How well do first-principles methods describe C6H20CuN4O6 (P-1)?

Volume
- calculated, r2SCAN+rVV10: 7.97 Å³/atom
- expt.: 8.40 Å³/atom (167 K, diffraction)